Computed values

Cr4Ru3Pt9 (I4/mmm, #139) was studied in GGA-PBE, where its average volume per atom equals 14.6 Å^3/atom. HgGaCl4 (C2/m) was studied in rev-vdW-DF2, where its average volume per atom equals 29.9 Å^3/atom. Within r²SCAN, NbReOs2 (Cmcm, #63) is found to have an average volume per atom of 15.1 Å^3/atom. Within r²SCAN, TlPbI3 (R-3, #148) is found to have an average volume per atom of 47.2 Å^3/atom. In experiments on TlPbI3 (Cmcm), the volume is 40.81 Å³/atom (diffraction). Within r²SCAN, D019 YAl3 (P63/mmc, #194) is found to have an average volume per atom of 19.6 Å^3/atom. Ca5Ag3 (I4/mcm, #140) was studied in GGA-PBE, where its average volume per atom equals 30.0 Å^3/atom. Experiment gives Ca5Ag3 (I4/mcm) a volume of 30.32 Å³/atom (diffraction). Within r²SCAN, MnCo2Zn (Fm-3m, #225) is found to have an average volume per atom of 11.7 Å^3/atom. Within HSEsol, K2CuP (Cmcm, #63) is found to have an average volume per atom of 25.6 Å^3/atom. Within r²SCAN, Hf2MnFe2Ga (Cmcm, #63) is found to have an average volume per atom of 15.0 Å^3/atom. CeTa4B5 (Cmcm) was studied in GGA-PBE, where its average volume per atom equals 12.9 Å^3/atom. Mg2(BH4)F3 (R-3) was studied in r²SCAN+rVV10, where its average volume per atom equals 12.1 Å^3/atom. Cs2Pd3S4 (Fmmm, #69) was studied in GGA-PBE, where its average volume per atom equals 28.3 Å^3/atom. Experimentally, Cs2Pd3S4 (C2/m) has a volume of 25.94 Å³/atom (diffraction). AgPaSe3 (Cmcm) was studied in r²SCAN+D4, where its average volume per atom equals 24.0 Å^3/atom. LiMgMnTe3 (Cm, #8) was studied in r²SCAN, where its average volume per atom equals 31.7 Å^3/atom. Within r²SCAN, AuIn3Bi (R3m, #160) is found to have an average volume per atom of 30.1 Å^3/atom. Within r²SCAN, NiAuSn2 (P-3m1) is found to have an average volume per atom of 19.5 Å^3/atom. Within r²SCAN, CaMg3(CO3)4 (R32) is found to have an average volume per atom of 10.1 Å^3/atom. Experiment gives it a volume of 10.20 Å³/atom (diffraction). Within GGA-PBE, BaHo2PdO5 (P4/mbm, #127) is found to have an average volume per atom of 14.0 Å^3/atom. In experiments on it, the volume is 13.84 Å³/atom (diffraction). Within r²SCAN+D3, (C2HN3Cl2)(Cl2) (P-1, #2) is found to have an average volume per atom of 17.3 Å^3/atom. Be2(BF4)F3 (C2, #5) was studied in r²SCAN, where its average volume per atom equals 12.6 Å^3/atom. Si2AsH7 (Cmc21, #36) was studied in r²SCAN+D4, where its average volume per atom equals 14.5 Å^3/atom. Within r²SCAN, ordered Hf0.5Ti0.5Ni3 (P-6m2, #187) is found to have an average volume per atom of 12.0 Å^3/atom. Within r²SCAN+D4, SiIF3 (P21/m) is found to have an average volume per atom of 21.8 Å^3/atom. Within HSEsol, K2AgPtCl6 (P21/c, #14) is found to have an average volume per atom of 24.8 Å^3/atom.